With PET-OMat-S (machine-learned potential), we obtain for Hf3ZrO8 (Pmm2) (+0.8% biaxial strain in the (001) plane) an average volume per atom of 11.5 A^3/atom.
Calculations on GeSe (P6_3mc) (under 2 GPa pressure) with PET-OMat-S (machine-learned potential) yield an average volume per atom of 27.7 A^3/atom. In the lab, GeSe (Pnma) at ambient pressure shows a volume of 22.57 Å³/atom (diffraction).
Calculations on CaAgZn (C2/m) (-0.75% (001) biaxial strain) with PET-OMAD-S (machine-learned potential) yield an average volume per atom of 21.0 A^3/atom.
With PET-OMat-S (machine-learned potential), we obtain for fcc Ni (uniaxial [110] strain of -0.75%) an average volume per atom of 10.7 A^3/atom. In the lab, unstrained Ni (Fm-3m) shows a volume of 10.94 Å³/atom (293 K, diffraction).